First-principles data

Crystal; Space group; Case; Theory; Remark; Computed lowest direct bandgap [eV]; expt.
Cd3In2O8Si; Cm; -; HSE06@PBE; -; 1.630; -
CdMgO3Zn; P-3m1; -2% biaxial strain in the (11-20) plane; HSE; -; 2.671; -
InLiTe2; P3m1; +2.25% biaxial strain in the (0001) plane, other dimensions held; B3LYP; -; 0.855; unstrained InLiTe2 (chalcopyrite, I-42d): band gap 1.46 eV
GaNbO6Pb2; Amm2; -; HSE; -; 3.102; -
O2Si; Pna21; +3.6% uniaxial strain along [010]; AM05; -; 6.146; unstrained O2Si (P42/mnm): optical gap 8.75 eV (single crystal, 290 K, optical absorption threshold)
GeF2; Pnma; -; HSE06@PBE; -; 5.369; -
cubic perovskite O3PbZr; -; -; PW91; -; 2.425; -
Hf2Se6Sn; P-3m1; -; MS2; -; 1.175; -
O2W; -; two-dimensional crystal; GGA-PBE; -; 1.974; -
ordered MgSn0.5Ge0.5O3; R3; -; PBE0@PBE; -; 5.771; -
Bi2Te3; Pnma; -; PBEsol+D3(BJ); -; 0.635; Bi2Te3 (R-3m): smallest direct gap 0.18 eV
ordered RuGe0.75Si0.25; R3; -; LDA (VWN); doubtful: the gap is so narrow that the bands may be crossed or inverted; 0.240; -
Ag2BiIPb; P3m1; -; rev-vdW-DF2; doubtful: the gap is so narrow that the bands may be crossed or inverted; 0.368; -
wurtzite SiGe; P63mc; -; GGA-PBE; -; 0.366; -
rock-salt NY; -; -4.5% uniaxial strain along [110]; HSE; -; 1.188; unstrained NY (Fm-3m): smallest direct gap 1.45 eV (powder, optical absorption edge)
La3YO6; Cm; -; HSEsol; -; 5.369; -
ordered Zr0.75Ti0.25SSe; P3m1; -; r2SCAN0; doubtful: the step to a band edge, which was taken from another method's bands, may not hold here; 1.789; -
HgBe3S2Se2; Pmm2; +2% biaxial strain in the (010) plane; HSE06@PBE; -; 2.413; -
BiInSe3; -; two-dimensional crystal, +3% biaxial strain in its plane; HSE; -; 1.918; -
2H-CSi; -; started as wurtzite; SCAN; -; 4.478; CSi (3C, F-43m): smallest direct gap 6.0 eV (298 K)
Sn3GeO8; Immm; -; HSE06@PBE; -; 2.353; -
CdGeH2O4; Pm; -; mBJ; -; 3.555; -
Ir2MgO4; Fd-3m; +3% biaxial strain in the (001) plane; GGA-PBEsol; -; 0.827; -
CsRbO; F-43m; -1% biaxial strain in the (001) plane; GGA-PBEsol; -; 2.215; -
ordered Mg0.5Zn0.5O; R3m; -; PBE0@PBE; -; 4.086; Mg0.5Zn0.5O (alloy, P63mc): band gap 4.5 eV (film)
zinc-blende AlP; F-43m; at 6 GPa; HSE06@PBE; -; 4.628; AlP (F-43m) at ambient pressure: smallest direct gap 3.62 eV (experimental value from Madelung's handbook)
OsSeSn; Pmn21; -; vdW-DF-cx; -; 0.806; -
trirutile MgO6Sb2; -; +3% biaxial strain in the (001) plane, other dimensions held; PBE0@PBE; -; 2.999; unstrained MgO6Sb2 (P42/mnm): optical gap 4.3 eV (powder, optical)
LiPS4Zn; I-4; -; HSE; -; 4.238; -
InGa2P3; I-4m2; on the lattice of InGa2As3; DFT-LDA; -; 0.260; -
HfO2; P42/nmc; +2.4% uniaxial strain along [001], other dimensions held; HSE06@PBE; -; 6.532; unstrained HfO2 (monoclinic, P21/c): smallest direct gap 5.61 eV (powder, 300 K, diffuse reflectance)
Ga6AsN5; P31m; +0.8% biaxial strain in the (0001) plane; HSE06@PBE; -; 1.731; -